Computed values

Compound  Space group  Case  Functional  Remark  Volume per atom [Å³ per atom]  expt.
SnSi₃C₄  P3m1, trigonal  -  PBEsol  -  11.7  -
MnFe₂PdNi₈  Pmmm, orthorhombic  -  LDA  -  10.7  -
TiNbCuAl₅  P4/mmm, tetragonal  (001) biaxial strain, ε = -1%  r2SCAN  -  15.2  -
C40 VSi2  P6222  -  PBEsol  -  12.4  volume 12.82 Å³/atom (diffraction)
WMo₆CrN₈  Pm, monoclinic  (001) biaxial strain, ε = +2%  PET-OMat-S (machine-learned potential)  -  10.2  -
Co2NiSi6  P-3m1  -1.5% biaxial strain in the (0001) plane  GFN1-xTB (tight binding)  -  13.8  -
AgZn  R3̄m, rhombohedral  -  PBEsol  -  15.4  AgZn (Pm-3m): volume 15.72 Å³/atom (diffraction)
BaSrZr₂O₆  Fm3̄m, cubic  -  WC  -  14.4  -
Th₂Sn₃Bi₃  R3̄m, rhombohedral  uniaxial [0001] strain of +1.5%  PBEsol  -  27.7  -
SiO2  P6222  -  LDA  -  13.4  volume 13.23 Å³/atom (diffraction)
LiCdH₂  P4/mmm, tetragonal  2.5 GPa  r2SCAN  -  11.2  -
NaLiAu2Ge2  Imm2  +0.8% biaxial strain in the (100) plane  PBEsol  -  18.9  -
ScIn₂AlO₆  Cm, monoclinic  -  r2SCAN+D3(BJ)  -  11.7  -
Sr2CuO4  I4/mmm  +3% uniaxial strain along [001]  vdW-DF  -  14.4  -
Mn₄GaAlB₄  C2/m, monoclinic  (010) biaxial strain, ε = +1%  PBE  -  9.4  -
LaBiAl₂O₆  P4/nbm, tetragonal  -  SevenNet-l3i5+D3(BJ) (machine-learned potential)  -  10.8  -
NbZr₂O₆  I4/mmm, tetragonal  (110) biaxial strain, ε = +2.4%  PET-OMat-S (machine-learned potential)  -  11.5  -
cubic perovskite BaNbO₃  -  -  AM05  doubtful: the pseudopotential, basis or grid may have caused an error  13.8  volume 13.18 Å³/atom (diffraction)
Ga₂AlP₃  I4̄m2, tetragonal  -  MACE-MPA-0 (machine-learned potential)  -  20.8  -
PbSnAs₂  R3m, rhombohedral  -  LDA  -  32.6  -
InAlO₃  R3m, rhombohedral  -  PBEsol  -  10.9  -
A15 Mo₃Al  Pm3̄n, cubic  (001) biaxial strain, ε = -1.2%  PBEsol  -  14.6  -
InGa₃N₄  Pm, monoclinic  uniaxial [010] strain of +1%  PBE  -  12.8  -
NbO₂  I4₁/amd, tetragonal  6 GPa  PBE  -  11.7  NbO2 (I41/a) at ambient pressure: volume 11.72 Å³/atom (diffraction)